DFT results

Within PW91, Ge2SSe (P21/m) (-0.8% uniaxial strain along [100]) is found to have an average electron effective mass of 0.25 mₑ.

hcp elemental cadmium was studied in GGA-PBEsol, where its mean atomic volume equals 20.9 Å³/atom. In experiments on it, the volume is 21.59 Å³/atom (diffraction).